magnesium nitride [P6_3/mmc], +1% biaxial strain in the (0001) plane; revPBE0; computed band gap 3.17 eV; vs observed: unstrained Mg3N2 (Ia-3): band gap 2.8 eV
LaYO3 [P-3m1]; PET-OMat-S (machine-learned potential); mean lattice thermal conductivity at 300 K 2.091 W/(m K); lattice thermal conductivity across the c axis at 300 K 2.190 W/(m K); lattice thermal conductivity along the c axis at 300 K 1.894 W/(m K); mean lattice thermal conductivity at 300 K with a single isotope of each element 2.092 W/(m K)
ordered BCl1.5I1.5 [Pm], at 4.5 GPa; HSE06+D3; lattice constant a 6.096 Å; lattice constant b 6.255 Å; lattice constant c 6.164 Å; density 4.086 g/cm³; mean distance to the nearest neighbour 1.860 Å; shortest distance from Cl to its first shell of neighbours 1.714 Å
Na2RuCl6 [R-3]; DFT (LDA); net moment 0.22 μB/atom